First-principles data

Crystal & Space group & Case & Method & Remark & Result & expt. \\
\hline
Zn2SrO3 & Immm & - & DFT-r2SCAN & - & volume 12.3 Å3/atom & - \\
Ba2La2Se5 & Cmcm & (001) surface & r2SCAN+rVV10 & - & γ_surf 0.56 J m-2 & - \\
TiNb2Mo & Fm-3m & (110) surface, slab: large & RPBE & - & DFT-RPBE adsorption energy E_ads of H -0.88 eV; ΔE_OH* (RPBE) -1.749 eV; DFT-RPBE adsorption energy of atomic hydrogen minus that of OH 0.87 eV & - \\
PtRu63 & Fmm2 & - & DFT-r2SCAN & - & magnetization M 0.00 μB per atom & - \\
Zr4CN & C2/m & - & DFT-r2SCAN & 64% if the elements aren't told apart & relative area of the most exposed facet family in the Wulff construction 45 % & - \\
Cd4SrGe2 & Cmmm & - & DFT-r2SCAN & - & enthalpy of formation -0.26 eV atom⁻¹ & - \\
Sn2Pd8As & P4/mmm & - & DFT-r2SCAN & - & volume 16.1 Å3/atom & - \\
Sr8Al11SbO24Se2 & P-4 & (201) surface & DFT-r2SCAN & perhaps lowered by a distortion & γ_surf 1.05 J m-2 & - \\
Al3GaO6 & R-3 & - & DFT-HSE06 & - & theoretical lowest direct bandgap 6.94 eV & Al3GaO6 (alloy, R-3c): band gap 7.88 eV (film, XPS energy-loss onset) \\
InNaTe2 & Ibam & - & DFT-HSE06 & - & volume 32.1 Å3/atom & InNaTe2 (I4/mcm): volume 31.53 Å³/atom (diffraction) \\
GaZnAsS & R3m & - & HSE06+D3 & - & volume 20.7 Å3/atom & - \\
Bi16TiO40S7 & P1 & - & DFT-HSE06 & - & theoretical lowest direct bandgap 3.61 eV; theoretical Eg (with SOC) 2.99 eV; D_calc 7.36 g cm⁻³; formation energy with respect to competing phases 76 meV per atom & - \\